Calculated properties

## cubic Cu4IrCo3Hf4Sc4 (P-43m)
DFT (PBEsol) results
density of states within about 0.4 eV of the Fermi level: 0.758 states/eV per atom
energy of mixing from ScHfIrCu and ScHfCoCu in the F-43m structure: 1.211 meV/atom

## Heusler TiCo2Al (Fm-3m), Cr substituting for Ti, 1 in 8
MS0 results
density of states within about 0.4 eV of the Fermi level: 0.338 states/eV per atom
spin polarisation near the Fermi level: 79.33 %
net spin moment of the cell: 10 μB
largest spin moment on one atom: 1.816 μB

## Ni5B3 (Fmmm)
hybrid DFT (HSE06) results
density of states within about 0.4 eV of the Fermi level: 0.309 states/eV per atom

## infinite-layer CuSrO2 (P4/mmm), magnesium substituting for strontium (Mg(Sr)), substituted fraction x = 1/8
r2SCAN+D3(BJ) results
density of states within about 0.4 eV of the Fermi level: 0.190 states/eV per atom

## triclinic Zn2IrY8 (P-1)
hybrid DFT (HSE06) results
density of states within about 0.4 eV of the Fermi level: 0.589 states/eV per atom

## Hf2MnCo3 (R-3m), Ir substituting for Co, 1 in 12
hybrid DFT (HSE06) results
density of states within about 0.4 eV of the Fermi level: 0.397 states/eV per atom
spin polarisation near the Fermi level: -2.63 %
net spin moment of the cell: 24.57 μB
largest spin moment on one atom: 3.495 μB

## monoclinic Al2CuY (C2/m)
DFT (LDA) results
density of states within about 0.4 eV of the Fermi level: 0.530 states/eV per atom

## tetragonal Pd8Sc2Te (P4/mmm)
DFT (r2SCAN) results
density of states within about 0.4 eV of the Fermi level: 0.293 states/eV per atom

## rhombohedral ScYAsSe (R3m), neutral vacant selenium site (Va(Se)), 52-atom supercell
HISS results
density of states within about 0.4 eV of the Fermi level: 0.415 states/eV per atom

## Ti2RuFe2IrGa2 (P-4m2)
DFT (LDA) results
density of states within about 0.4 eV of the Fermi level: 0.834 states/eV per atom
spin polarisation near the Fermi level: -8.34 %
largest spin moment on one atom: 0.141 μB

## monoclinic Cu2AuAg7Mn (Cm)
vdW-DF2 results
density of states within about 0.4 eV of the Fermi level: 0.329 states/eV per atom
spin polarisation near the Fermi level: -18.13 %
largest spin moment on one atom: 3.766 μB

## WPt8 (I4/mmm)
DFT (PBEsol) results
density of states within about 0.4 eV of the Fermi level: 0.822 states/eV per atom

## hexagonal Al3Ni2La (P6/mmm), neutral vacant lanthanum site (Va(La)), 36-atom supercell
DFT (PBEsol) results
density of states within about 0.4 eV of the Fermi level: 0.675 states/eV per atom

## tetragonal Rh5Y2P2 (P4/mmm)
r2SCAN+SOC results
density of states within about 0.4 eV of the Fermi level: 0.452 states/eV per atom

## rhombohedral Ti2Hf2CN3 (R3m)
DFT (PBEsol) results
density of states within about 0.4 eV of the Fermi level: 0.318 states/eV per atom

## Mg2Hf2Pt3 (R3m), Cd substituting for Mg (13-fold site), 1 in 8
hybrid DFT (HSE06) results
density of states within about 0.4 eV of the Fermi level: 0.214 states/eV per atom

## tetragonal Ga4Zn3PtCa2 (P-4m2)
DFT (PBEsol) results
density of states within about 0.4 eV of the Fermi level: 0.437 states/eV per atom

## cubic RhFe4Cr (F-43m), neutral antisite iron on the rhodium sublattice (Fe(Rh)), 24-atom supercell
HLE17 results
density of states within about 0.4 eV of the Fermi level: 0.946 states/eV per atom
spin polarisation near the Fermi level: -16.51 %
net spin moment of the cell: 62.94 μB
largest spin moment on one atom: 3.643 μB

## tetragonal CrNb2 (I4/mmm), neutral interstitial boron atom (B(i)), 27-atom supercell
DFT (LDA) results
density of states within about 0.4 eV of the Fermi level: 0.959 states/eV per atom

## rhombohedral ZnPd3Ca2 (R-3m), neutral vacant zinc site (Va(Zn)), 24-atom supercell
LAK results
density of states within about 0.4 eV of the Fermi level: 0.348 states/eV per atom

## D022 NbAl₃, bismuth-on-aluminum substitution (site 1 of 2), substitution level 1/27
DFT (PBEsol) results
density of states within about 0.4 eV of the Fermi level: 0.257 states/eV per atom

## γ′-tetracobalt nitride
DFT (r2SCAN) results
density of states within about 0.4 eV of the Fermi level: 0.869 states/eV per atom
spin polarisation near the Fermi level: -78.48 %
largest spin moment on one atom: 2.099 μB
observed: Co4N (Pm-3m): ordered moment 1.43 μB (film, for Co, 300 K, XMCD)

## triclinic CuAu11Sr (P-1)
vdW-DF3-opt2 results
remark: doubtful
density of states within about 0.4 eV of the Fermi level: 0.258 states/eV per atom

## tetragonal Ni5GeSi (P4/mmm)
optB88-vdW results
density of states within about 0.4 eV of the Fermi level: 0.444 states/eV per atom

## monoclinic PbLa5SiO12 (C2)
v2-sregTM results
density of states within about 0.4 eV of the Fermi level: 0.621 states/eV per atom

## tetragonal PtRh2Sc (P4/mmm), silver substituting for rhodium (Ag(Rh)), 25% Ag substitution
LDA+SOC results
density of states within about 0.4 eV of the Fermi level: 0.835 states/eV per atom

## monoclinic Ti8C4O3 (C2/m), germanium substituting for carbon (Ge(C)) (site 3 of 3), substituted fraction x = 1/8
DFT (PBEsol) results
density of states within about 0.4 eV of the Fermi level: 0.444 states/eV per atom

## orthorhombic Cu2MgO3 (Pmmn), bismuth substituting for copper (Bi(Cu)), 6.25% Bi substitution
hybrid DFT (HSE06) results
remark: doubtful: the cells may differ in a second way, such as a distortion that only some of them made, so their differences needn't come from the stated change
density of states within about 0.4 eV of the Fermi level: 0.204 states/eV per atom

## monoclinic VHf6C7 (C2/m), neutral vacant carbon site (Va(C)) (site 4 of 4), 42-atom supercell
DFT (r2SCAN) results
density of states within about 0.4 eV of the Fermi level: 0.198 states/eV per atom

## triclinic Ca8Sr3Ba3 (P-1), neutral vacant calcium site (Va(Ca)) (next to 2 Ba, 6 Ca and 4 Sr), 28-atom supercell
hybrid DFT (HSE06) results
density of states within about 0.4 eV of the Fermi level: 1.065 states/eV per atom

## cubic Rh6Hf2C (Fm-3m)
mBEEF results
density of states within about 0.4 eV of the Fermi level: 0.518 states/eV per atom

## cubic FeCo2Si (Fm-3m), chromium substituting for iron (Cr(Fe)), substituted fraction x = 1/8
DFT (r2SCAN) results
density of states within about 0.4 eV of the Fermi level: 0.227 states/eV per atom
spin polarisation near the Fermi level: 40.85 %
net spin moment of the cell: 45.99 μB
largest spin moment on one atom: 3.099 μB